Calculated properties

Experiment gives Co2VGa (Fm-3m) a = 5.779 Å (Heusler). According to r²SCAN, Heusler Co$_2$VGa has an a of 5.718 Å. In experiments on CsSnI3 (Pnma), a = 10.35, b = 4.763, c = 17.684 Å (300 K, diffraction, on the paper's own axes). According to PBE+D3, Y-CsSnI$_3$ has an a of 10.439 Å, a b of 4.708 Å and a unit-cell parameter c of 17.711 Å. Experiment gives HgF2 (Fm-3m) a = 5.54 Å (fluorite type). According to r2SCAN+D4, HgF2 (Fm-3m) has an a of 5.535 Å. Measurements on VBO3 (R-3c) find a = 4.573, c = 14.32 Å (diffraction). At the rVV10 level, calcite-type VBO$_3$ (R-3c) shows an a of 4.656 Å and a unit-cell parameter c of 14.643 Å. As measured, MnV2O4 (Fd-3m) has a = 8.522 Å (cubic spinel, 298 K). At the vdW-DF3-opt2 level, MnV2O4 (Fd-3m) shows an a of 8.395 Å. As measured, ErPt2 (Fd-3m) has a = 7.575 Å (diffraction). At the optB86b-vdW level, ErPt$_2$ Laves phase shows an a of 7.603 Å. In the lab, Ni31Si12 (P321) shows a = 6.667, c = 12.277 Å (γ, Ni31Si12 type). At the r2SCAN+rVV10 level, Ni$_{31}$Si$_{12}$ (P321) shows an a of 6.580 Å and a unit-cell parameter c of 12.119 Å. In the lab, InBr (Cmcm) shows a = 4.46, b = 12.39, c = 4.73 Å (diffraction, on the paper's own axes). According to vdW-DF-cx, InBr (Cmcm) has an a of 4.457 Å, a b of 12.129 Å and a unit-cell parameter c of 4.551 Å. In the lab, Ta2AlC (P63/mmc) shows a = 3.075, c = 13.83 Å. According to revTPSS, Ta2AlC MAX phase (P63/mmc) has an a of 3.067 Å and a unit-cell parameter c of 13.882 Å. When Bi4Ge3O12 (I-43d) is measured, a = 10.52 Å. According to B3LYP, BGO (Bi$_4$Ge$_3$O$_{12}$) has an a of 10.750 Å. When BaTiSi3O9 (P-6c2) is measured, a = 6.641, c = 9.758 Å (benitoite). At the BLYP level, BaTiSi$_3$O$_9$ (P-6c2) shows an a of 6.768 Å and a unit-cell parameter c of 9.938 Å. When NaCrSi2O6 (C2/c) is measured, a = 9.572, b = 8.709, c = 5.268 Å (single crystal, single-crystal X-ray diffraction, on the paper's own axes). At the vdW-DF-cx level, NaCrSi2O6 (C2/c) shows an a of 9.616 Å, a b of 8.705 Å, a unit-cell parameter c of 5.270 Å and a β of 107.09 degrees. Experiment gives Hg3AsS4Cl (P63mc) a = 7.451, c = 9.003 Å (hexagonal). At the GGA-PBEsol level, Hg$_3$AsS$_4$Cl (P6$_3$mc) shows an a of 7.443 Å and a unit-cell parameter c of 8.972 Å. Experiment gives LuB2 (P6/mmm) a = 3.246, c = 3.704 Å (hexagonal). According to vdW-DF-cx, AlB2-type LuB$_2$ (P6/mmm) has an a of 3.223 Å and a unit-cell parameter c of 3.671 Å. Experiment gives HfCo2 (Fd-3m) a = 6.896 Å (C15, 298 K). At the LDA level, cubic Laves phase HfCo$_2$ shows an a of 6.700 Å. In experiments on KCoF3 (Pm-3m), a = 4.071 Å (diffraction). At the PBE+U level, perovskite KCoF3 (Pm-3m) shows an a of 4.137 Å. When Tl2SeO4 (Pnma) is measured, a = 7.927, b = 6.086, c = 10.934 Å (291 K, diffraction, on the paper's own axes). According to optB86b-vdW, beta-K2SO4-type Tl$_2$SeO$_4$ has an a of 7.958 Å, a b of 5.988 Å and a unit-cell parameter c of 10.975 Å. Experimentally, Ge3N4 (P63/m) has a = 8.038, c = 3.074 Å (powder). At the MS2 level, β-Ge3N4 (P63/m) shows an a of 8.051 Å and a unit-cell parameter c of 3.085 Å. Measurements on ScAl (Pm-3m) find a = 3.45 Å (CsCl type, 298 K). At the LAK level, B2 ScAl (Pm-3m) shows an a of 3.382 Å. In experiments on Cu2ZnGeSe4 (I-42m), a = 5.62, c = 11.06 Å (stannite). According to vdW-DF2, stannite Cu$_2$ZnGeSe$_4$ (I-42m) has an a of 5.848 Å and a unit-cell parameter c of 11.713 Å. Experiment gives PdS2 (Pbca) a = 5.46, b = 5.541, c = 7.531 Å (powder, on the paper's own axes). At the r2SCAN0 level, orthorhombic PdS$_2$ shows an a of 5.434 Å, a b of 5.522 Å and a unit-cell parameter c of 8.110 Å. In the lab, Cs2HgSn3S8 (P212121) shows a = 7.667, b = 12.341, c = 17.901 Å (293 K, diffraction, on the paper's own axes). At the GGA-PBEsol level, Cs$_2$HgSn$_3$S$_8$ (P2$_1$2$_1$2$_1$) shows an a of 7.684 Å, a b of 12.350 Å and a unit-cell parameter c of 17.909 Å. Measurements on Zn3In2S6 (P3m1) find a = 3.87, c = 18.9 Å (diffraction). According to HSEsol, Zn3In2S6 (P3m1) has an a of 3.853 Å and a unit-cell parameter c of 17.993 Å. When PdSn2 (I41/acd) is measured, a = 6.492, c = 24.363 Å (tetragonal, powder XRD). At the rVV10 level, PdSn$_2$ (I4$_1$/acd) shows an a of 6.658 Å and a unit-cell parameter c of 25.157 Å. Experimentally, Fe2BP3O12 (P63/m) has a = 8.031, c = 7.409 Å (293 K, diffraction). According to r2SCAN+U, Fe$_2$BP$_3$O$_{12}$ (P6$_3$/m) has an a of 8.037 Å and a unit-cell parameter c of 7.440 Å. When CsYCdSe3 (Cmcm) is measured, a = 4.239, b = 15.819, c = 11.064 Å (153 K, diffraction, on the paper's own axes). At the r²SCAN level, CsYCdSe$_3$ (Cmcm) shows an a of 4.277 Å, a b of 16.127 Å and a unit-cell parameter c of 11.170 Å. Experiment gives YS (Fm-3m) a = 5.466 Å (NaCl type). At the RPBE level, rock-salt YS (Fm-3m) shows an a of 5.575 Å. In experiments on ZnGeN2 (Pna21), a = 5.467, b = 6.446, c = 5.191 Å (powder XRD, on the paper's own axes). At the rev-vdW-DF2 level, beta-NaFeO2-type ZnGeN$_2$ shows an a of 5.478 Å, a b of 6.453 Å and a unit-cell parameter c of 5.223 Å. Experimentally, CsCl (Pm-3m) has a = 4.11 Å (CsCl type). At the HSE level, α-CsCl (Pm-3m) shows an a of 4.177 Å. Experimentally, VB2 (P6/mmm) has a = 3, c = 3.1 Å (hexagonal). According to GGA-PBE, hexagonal VB$_2$ has an a of 2.996 Å and a unit-cell parameter c of 3.026 Å. Experiment gives Mo3Sb7 (Im-3m) a = 9.591 Å (Ir3Ge7 type). According to vdW-DF2, Ir3Ge7-type Mo$_3$Sb$_7$ has an a of 10.018 Å. According to rVV10, CsLaP$_4$O$_{12}$ (P2$_1$) has an a of 7.277 Å, a b of 9.361 Å, a unit-cell parameter c of 8.874 Å and a β of 99.25 degrees.